MnTa7Nb8S8 (space group P4mm) was studied in r2SCAN+rVV10, where its ΔEf equals -0.75 eV atom⁻¹.
ordered Ba0.5Sr0.5TcO3 (space group I4/mmm) was studied in HSE06, where its calculated bandgap equals 2.85 eV.
Within r2SCAN, TiMnSi (space group Pnma) is found to have a ΔEf of -0.65 eV atom⁻¹.
Within r2SCAN, CoPd3 (space group P-6m2) is found to have a modulus of rigidity of 63 GPa and a tensile modulus of 168 GPa.
ErH2(BH4) (space group P-1) was studied in r2SCAN+rVV10, where its volume equals 8.1 Å^3/atom.
Within G0W0 from HSE06 with spin-orbit coupling, Bi2Sn3Se3 (space group Pm-3m) (start: HSE06) is found to have a G0W0 class margin of 1.14 eV.
Within r2SCAN+rVV10, Mn2As2Se5 (space group P-1) is found to have a ΔEf of -0.45 eV atom⁻¹.
Within r2SCAN, CoB (space group P-6m2) is found to have a ΔEf of 0.00 eV atom⁻¹.
Within r2SCAN+rVV10, MnCoAsF (space group P2_1/c) (remark: the magnetic order is undecided) is found to have a maximum atomic magnetic moment μ_max of 4.22 μB, a magnetic polarization J of 0.00 T, a Fermi-level spin polarization magnitude of 0.00 % and an energy change from FM to the most stable non-FM ordering of -32 meV per magnetic atom.
In experiments on MgSiO3 (P21/c), the volume is 10.39 Å³/atom (diffraction). clinoenstatite (magnesium metasilicate) (space group P2_1/c) was studied in r2SCAN+rVV10, where its volume equals 10.3 Å^3/atom.
Within r2SCAN, LiBe4P3 (001) (space group I-4m2) is found to have a surface energy per unit area of 0.38 J m⁻².
Within r2SCAN, CaTaWC (space group Cmcm) is found to have a theoretical density of 8.89 g/cm^3, a decomposition energy (negative if stable) of 78 meV atom⁻¹, a cohesive energy (E_coh) of 6.68 eV atom⁻¹ and an electronic density of states at the Fermi level N(EF) of 0.43 per eV per atom.
Within r2SCAN+rVV10, GeNb2O7 (space group P-1) is found to have a theoretical density of 5.97 g/cm^3, a decomposition energy (negative if stable) of 30 meV atom⁻¹ and a cohesive energy (E_coh) of 6.35 eV atom⁻¹.
NbCrP3 (space group P4/nmm) was studied in r2SCAN+rVV10, where its theoretical density equals 5.36 g/cm^3, its decomposition energy (negative if stable) equals 178 meV atom⁻¹, its cohesive energy (E_coh) equals 4.77 eV atom⁻¹ and its electronic density of states at the Fermi level N(EF) equals 0.42 per eV per atom.
Si16C16HCl (space group P3m1) was studied in r2SCAN, where its theoretical density equals 3.10 g/cm^3, its decomposition energy (negative if stable) equals 17 meV atom⁻¹ and its cohesive energy (E_coh) equals 6.21 eV atom⁻¹.
Nb2VO3 (space group P4/mmm) (double counting: following, bands: pbesol, kelvin: 600) was studied in PBEsol+DMFT at 600 K, paramagnetic, where its paramagnetic DMFT band gap equals 0.0 eV, its long-time local moment from DMFT equals 1.58 μB and its DMFT local moment μ_loc (instantaneous) equals 2.19 μB.
ZrTaN3 (space group Ibca) was studied in r2SCAN, where its modulus of rigidity equals 125 GPa and its tensile modulus equals 321 GPa.
YRhTiO5 (space group P4/nmm) was studied in r2SCAN, where its ΔEf equals -2.48 eV atom⁻¹.
NbMoSn2 (space group P2/c) was studied in r2SCAN, where its theoretical density equals 6.94 g/cm^3, its decomposition energy (negative if stable) equals 56 meV atom⁻¹, its cohesive energy (E_coh) equals 4.68 eV atom⁻¹ and its electronic density of states at the Fermi level N(EF) equals 0.33 per eV per atom.
Within r2SCAN, LiGa4PbAs3 (100) (space group P-43m) is found to have a surface energy per unit area of 0.46 J m⁻².
Within r2SCAN, YAl3N4 (space group P3m1) is found to have a magnetic moment of 0.00 μB per atom.
Sr2Os2O7 (space group Fd-3m) was studied in r2SCAN, where its maximum atomic magnetic moment μ_max equals 1.11 μB, its magnetic polarization J equals 0.00 T and its energy change from FM to the most stable non-FM ordering equals -220 meV per magnetic atom.
LaZrO2 (space group C2/m) was studied in r2SCAN, where its theoretical density equals 6.98 g/cm^3, its decomposition energy (negative if stable) equals 80 meV atom⁻¹, its cohesive energy (E_coh) equals 6.80 eV atom⁻¹ and its electronic density of states at the Fermi level N(EF) equals 0.29 per eV per atom.
Within r2SCAN+DMFT at 600 K with a fixed double counting, paramagnetic, YMnC2 (space group Amm2) (double counting: fixed, bands: r2scan, kelvin: 600) is found to have a paramagnetic DMFT band gap of 0.0 eV, a maximum persistent local moment μ_loc (one Cartesian component, paramagnetic DMFT) of 0.72 μB and a largest equal-time local moment along one axis in DMFT of 2.07 μB.